Within DFT-r2SCAN, ordered BaZnGe0.5Sn0.5 in P-6m2 is found to have a cell length a of 4.565 angstrom, a cell parameter along the c axis of 9.882 angstrom, a crystal density of 5.556 g/cm³, an avg. NN distance rNN of 2.941 angstrom and a mean nearest-neighbour (NN) distance of tin for a coordination number of 3 of 2.636 angstrom.
InAlPAs in Cm was studied in DFT-r2SCAN, where its cell length a equals 17.85 angstrom, its b lattice parameter equals 4.080 angstrom and its cell parameter along the c axis equals 8.194 angstrom.
Within DFT-r2SCAN, InO6SbSr2 in P21/c is found to have a cell length a of 5.737 angstrom, a b lattice parameter of 5.753 angstrom and a cell parameter along the c axis of 9.930 angstrom.
Au_Cu in CuY3 in P4/mmm (25% Au) was studied in DFT-r2SCAN, where its cell length a equals 3.510 angstrom, its cell parameter along the c axis equals 8.967 angstrom, its average nearest-neighbor distance at the 8-coordinate dopant site equals 3.049 angstrom and its ΔV_atom/V_atom equals 1.459 %.
Within DFT-r2SCAN, Zr_Sr in SrY3Zn4 in P4/mmm (1 in 4) is found to have a cell length a of 5.094 angstrom, a cell parameter along the c axis of 7.177 angstrom, an average nearest-neighbor distance at the 14-coordinate dopant site of 3.228 angstrom and a ΔV_atom/V_atom of -2.858 %.
Within DFT-r2SCAN, Cu2Pt9Ta in P4/mmm is found to have a cell length a of 3.914 angstrom and a cell parameter along the c axis of 11.62 angstrom.
Cd3Mg3S4Te2 in Pm was studied in DFT-HSE06, where its cell length a equals 7.325 angstrom, its b lattice parameter equals 4.259 angstrom and its cell parameter along the c axis equals 10.43 angstrom.
Within DFT-r2SCAN, MnZn2WO6 in R3 (remark: not the ground state) is found to have a cell length a of 5.216 angstrom and a cell parameter along the c axis of 13.97 angstrom.
Within DFT-r2SCAN, Tl_Hg in ordered Mg0.75Hg0.25Se in P-43m (1 in 4) is found to have a cell length a of 6.033 angstrom, an average nearest-neighbor distance at the 4-coordinate dopant site of 2.852 angstrom and a ΔV_atom/V_atom of 1.493 %.
Within DFT-r2SCAN, rock-salt AgCl in Fm-3m is found to have a cell length a of 5.541 angstrom, a crystal density of 5.596 g/cm³, an avg. NN distance rNN of 2.770 angstrom and a separation of the closest pair of atoms of 2.770 angstrom. Measurements on it find a = 5.549 Å (chlorargyrite, rock salt, 299 K, X-ray diffraction) and a density of 5.556 g/cm³ (cerargyrite).
Os_Fe in FeNb5 in P4/mmm (1 in 4) was studied in DFT-PBEsol, where its cell length a equals 3.203 angstrom, its cell parameter along the c axis equals 9.632 angstrom, its average nearest-neighbor distance at the 8-coordinate dopant site equals 2.726 angstrom and its ΔV_atom/V_atom equals 0.983 %.
Within DFT-PBEsol, Mn_Ni (site 2 of 2) in Al4CuNi2Pt in Pmmm (1 in 8) is found to have a cell length a of 2.931 angstrom, a b lattice parameter of 5.838 angstrom, a cell parameter along the c axis of 5.925 angstrom, an average nearest-neighbor distance at the 8-coordinate dopant site of 2.474 angstrom and a ΔV_atom/V_atom of 0.047 %.
Li_Cu (site 2 of 3) in CoCu5Y6 in C2/m (1 in 10) was studied in DFT-r2SCAN, where its cell length a equals 8.456 angstrom, its b lattice parameter equals 14.63 angstrom, its cell parameter along the c axis equals 4.891 angstrom, its average nearest-neighbor distance at the 8-coordinate dopant site equals 3.048 angstrom and its ΔV_atom/V_atom equals 1.109 %.
Within DFT-PBEsol, CuFe2S3 in Pnma is found to have a cell length a of 5.857 angstrom, a b lattice parameter of 9.593 angstrom and a cell parameter along the c axis of 6.249 angstrom.
Co6IrTa in P4/mmm was studied in DFT-r2SCAN, where its cell length a equals 3.613 angstrom and its cell parameter along the c axis equals 7.338 angstrom.
Within DFT-r2SCAN, As_S in ordered CuGa0.5Al0.5S2 in I-42m (1 in 16) is found to have a cell length a of 5.258 angstrom, a cell parameter along the c axis of 10.79 angstrom, an average nearest-neighbor distance at the 4-coordinate dopant site of 2.357 angstrom and a ΔV_atom/V_atom of 1.108 %.
HfTe3 in P21/m was studied in r2SCAN+rVV10, where its cell length a equals 5.898 angstrom, its b lattice parameter equals 3.900 angstrom and its cell parameter along the c axis equals 10.18 angstrom. When it is measured, a = 5.88, b = 3.9, c = 10.063 Å (monoclinic ZrSe3-type, 295 K, powder XRD, on the paper's own axes).
Within DFT-PBEsol, Cu_Ni (13-fold site) in Ge2Ni6Si in P-62m (1 in 18) is found to have a cell length a of 6.394 angstrom, a cell parameter along the c axis of 2.889 angstrom, an average nearest-neighbor distance at the 13-coordinate dopant site of 2.600 angstrom and a ΔV_atom/V_atom of 0.810 %.
Hf_Sc (8-fold site) in AgPdPt2Sc4 in R-3m (1 in 16) was studied in DFT-r2SCAN, where its cell length a equals 4.690 angstrom, its cell parameter along the c axis equals 22.94 angstrom, its average nearest-neighbor distance at the 8-coordinate dopant site equals 2.826 angstrom and its ΔV_atom/V_atom equals 0.305 %.
Within DFT-r2SCAN, Fe substituting for W (next to 4 V and 4 W) in NbVW2 in F-43m (12.5% Fe) is found to have a cell length a of 6.263 angstrom, an average nearest-neighbor distance at the 8-coordinate dopant site of 2.687 angstrom and a ΔV_atom/V_atom of -2.141 %.
Within DFT-r2SCAN, Re_Si in hexagonal CrSi2 (1 in 18) is found to have a cell length a of 4.413 angstrom, a cell parameter along the c axis of 6.328 angstrom, an average nearest-neighbor distance at the 10-coordinate dopant site of 2.553 angstrom and a ΔV_atom/V_atom of 2.267 %.
Be substituting for Sn in Ti3Sn in Pm-3m (1 in 8) was studied in DFT-r2SCAN, where its cell length a equals 4.125 angstrom, its average nearest-neighbor distance at the 12-coordinate dopant site equals 2.822 angstrom and its ΔV_atom/V_atom equals -2.143 %.
CaSc4Ga5 in P4/mmm was studied in DFT-r2SCAN, where its cell length a equals 3.403 angstrom, its cell parameter along the c axis equals 16.94 angstrom, its crystal density equals 4.813 g/cm³, its avg. NN distance rNN equals 2.913 angstrom and its separation of the closest pair of atoms equals 2.873 angstrom.
Co_Mo in BMo in C2/c (1 in 14) was studied in DFT-r2SCAN, where its cell length a equals 3.140 angstrom, its b lattice parameter equals 8.443 angstrom, its cell parameter along the c axis equals 3.067 angstrom, its average nearest-neighbor distance at the 7-coordinate dopant site equals 2.262 angstrom and its ΔV_atom/V_atom equals -1.281 %.
Ga_Sn in ordered SnSi1.5Ge1.5C in C2 (1 in 6) was studied in DFT-r2SCAN, where its cell length a equals 11.32 angstrom, its b lattice parameter equals 5.250 angstrom, its cell parameter along the c axis equals 8.175 angstrom, its mean separation between the doped site and its nearest neighbour (NN) equals 2.084 angstrom and its ΔV_atom/V_atom equals -1.497 %.
Within DFT-r2SCAN, C substituting for O in cubic SrTiO3 in Pm-3m (1 in 24) is found to have a cell length a of 3.925 angstrom, an average nearest-neighbor distance at the 2-coordinate dopant site of 2.049 angstrom and a ΔV_atom/V_atom of 1.367 %.
Within DFT-r2SCAN, Cu9Ni3Y in P-1 is found to have a cell length a of 4.764 angstrom, a b lattice parameter of 6.293 angstrom and a cell parameter along the c axis of 6.315 angstrom.
Si substituting for As in zircon-type ScAsO4 in I41/amd (16.7% Si) was studied in DFT-r2SCAN, where its cell length a equals 6.732 angstrom, its cell parameter along the c axis equals 6.120 angstrom, its average nearest-neighbor distance at the 4-coordinate dopant site equals 1.628 angstrom and its ΔV_atom/V_atom equals -0.729 %.
Within DFT-HSE06, Ge_O (site 1 of 4) in CaGa4O7 in C2/c (1 in 14) is found to have a cell length a of 14.07 angstrom, a b lattice parameter of 9.568 angstrom, a cell parameter along the c axis of 5.517 angstrom, an average nearest-neighbor distance at the 2-coordinate dopant site of 2.219 angstrom and a ΔV_atom/V_atom of 10.26 %.
Within DFT-r2SCAN, ZrS in P4/nmm is found to have a cell length a of 3.600 angstrom and a cell parameter along the c axis of 5.554 angstrom. In experiments on it, a = 3.55, c = 6.31 Å (tetragonal).
Within DFT-PBEsol, Co4MoPt in F-43m is found to have a cell length a of 6.524 angstrom.
Within DFT-r2SCAN, Ag2Al7CaSr2 in C2/m is found to have a cell length a of 9.893 angstrom, a b lattice parameter of 5.714 angstrom and a cell parameter along the c axis of 9.652 angstrom.